First-principles data

Crystal & Symmetry & System & Functional & Remark & Result & expt. \\
\hline
Cd3O4Zn & P-43m & aluminum replacing zinc, 1 in every 4 substituted & GGA-PBE & - & calculated gap between filled and empty levels 0.000 eV & - \\
MgZnO2 & R3m & (11-20) surface, 4.9 Å film & GGA-PBEsol & - & electron affinity 3.44 eV & - \\
hexagonal graphite (C) & - & neutral carbon vacancy (site 2 of 2), 36-atom cell, μi = μi(pure element) & PET-OMat-S (machine-learned potential) & doubtful: it includes the strain energy of another functional's geometry & defect formation energy 7.44 eV & - \\
SSe3W2 & P2/m & - & GGA-PBE & - & hole mass (harmonic mean over directions) 0.776 m_e & - \\
Ge9Si & Cm & - & GGA-PBE & - & lattice constant a 7.026 Å; lattice constant b 4.057 Å; lattice constant c 16.71 Å & - \\
Ga2SSe2TeTl2 & Fmm2 & - & HSEsol & doubtful: it includes the strain energy of another functional's geometry & energy of mixing from TlGaSeTe and TlGaSeS in the Fmmm structure 8.656 meV/atom & - \\
BrClO2V2 & Pmm2 & - & PBE+D3(BJ) & - & net moment 0.67 μB per atom & - \\
scheelite-type AgO4Re & - & - & GGA-PBEsol & - & volume 13.4 Å³ per atom & volume = 14.18 Å³/atom (297 K, diffraction) \\
B32 GaLi & - & neutral gallium on the lithium site, cell size N_atoms = 32 & DFT-LDA & - & density of states within about 0.4 eV of the Fermi level 0.203 states/eV per atom & - \\
BeZrB & P-6m2 & Ti substituting for Zr, 1 in 8 & r²SCAN & - & lattice constant a 3.396 Å; lattice constant c 3.463 Å; mean distance from the doped site to its 12 nearest neighbours 2.583 Å; change in volume per atom -1.937 % & - \\
S5TaV & Pmm2 & sheet, 1-layer slab & r2SCAN+D3(BJ) & - & cleavage energy 0.25 J/m² & - \\
Ta3MoCo2 & Fmm2 & (110) surface, 8.5 Å film & GGA-PBEsol & - & mean distance to the nearest neighbour 2.481 Å; distance between the film's outermost nuclei 7.196 Å; shortest distance between two atoms 2.392 Å & - \\
CuPt-type As2GaIn & - & neutral arsenic vacancy (next to 1 Ga and 3 In), cell size N_atoms = 28 & GGA-PBEsol & - & mean outward shift of the defect site's first shell of neighbours -0.264 Å; largest shift of a host atom 0.518 Å & - \\
AsGaInP & I2_12_12_1 & - & r²SCAN & doubtful: it includes the strain energy of another functional's geometry & energy of mixing from InGaAs2 and InGaP2 in the P-4m2 structure 3.014 meV/atom & - \\
CrGe2Si2W(010) & Amm2 & film 9.1 angstroms in thickness & GGA-PBE & doubtful & mean distance to the nearest neighbour 2.520 Å; distance between the film's outermost nuclei 7.311 Å; shortest distance between two atoms 2.427 Å & - \\
InGaN2 & P-4m2 & neutral In vacancy, 32-atom cell, from the pure elements & GGA-PBE & - & defect formation energy 5.44 eV & - \\
Fe2SeTe(100) & Pmmn & film 3.9 angstroms in thickness & DFT-LDA & - & work function 4.71 eV & - \\
Al3As4Ga & P-43m & zinc replacing gallium, 1 in every 4 substituted & PBE+D3(BJ) & doubtful: it includes the strain energy of another functional's geometry & substitution energy 0.90 eV & - \\
GeNi2Si(010) & Pmc2_1 & film 5.7 angstroms in thickness & GGA-PBE & - & density of states within about 0.2 eV of the Fermi level 0.653 states/eV per atom & - \\
MgN4Si2Zn & Pc & neutral magnesium vacancy, cell size N_atoms = 32 & GGA-PBEsol & - & net spin moment of the cell 2 μB; largest spin moment on one atom 0.258 μB & - \\
tetragonal PbTiO3 & P4mm & Sb substituting for Ti, under +2% of biaxial strain in the (001) plane, 1 in 8 & r²SCAN & doubtful & net spin moment of the cell 0.000 μB; largest spin moment on one atom 0.000 μB & - \\
γ-GaSe & - & sheet, 3 layers thick & PBE+D3(BJ) & - & ionization potential 5.32 eV & GaSe (phase not stated): ionisation energy = 5.4 eV \\
PSi & - & neutral silicon on the phosphorus site (site 1 of 3) in a sheet, cell size N_atoms = 36 & SCAN & doubtful & ionization potential 5.94 eV & - \\
Te2W & - & neutral tellurium vacancy in a sheet, Te-rich case, periodic cell with 36 atoms & GGA-PBEsol & - & defect formation energy 2.44 eV & - \\
AlGaN2(11-20) & P3m1 & film 6.3 angstroms in thickness & PBE0@PBE & - & calculated smallest direct gap 4.140 eV & - \\
PbSiC2 & P-4m2 & - & LAK & - & calculated widest gap near the Fermi level 1.337 eV; calculated gap between filled and empty levels 1.337 eV & - \\
PtFeNi6 & Fm-3m & - & revPBE & - & net moment 0.87 μB per atom & - \\
La4MgOS6 & P6_3mc & neutral sulfur vacancy (5-fold site), cell size N_atoms = 24 & rev-vdW-DF2 & - & calculated widest gap near the Fermi level 1.333 eV; calculated gap between filled and empty levels 0.858 eV & - \\
Ge5SiC2 & P3m1 & - & GGA-PBEsol & - & density of states within about 0.4 eV of the Fermi level 0.138 states/eV per atom & - \\
HfSi4Ta3 & Pmm2 & - & GGA-PBE & - & lattice constant a 3.372 Å; lattice constant b 7.995 Å; lattice constant c 4.910 Å; density 10.46 g/cm³; mean distance to the nearest neighbour 2.672 Å; mean distance from Hf to its 12 nearest neighbours 2.923 Å & - \\
BiS3Sb & R3m & - & PET-OMAD-S+D3(BJ) (machine-learned potential) & - & volume 23.2 Å³ per atom & - \\
Cu2TlSe2 & I4/mmm & (101) surface, 7.3 Å film & GGA-PBEsol & - & density of states within about 0.2 eV of the Fermi level 0.388 states/eV per atom & - \\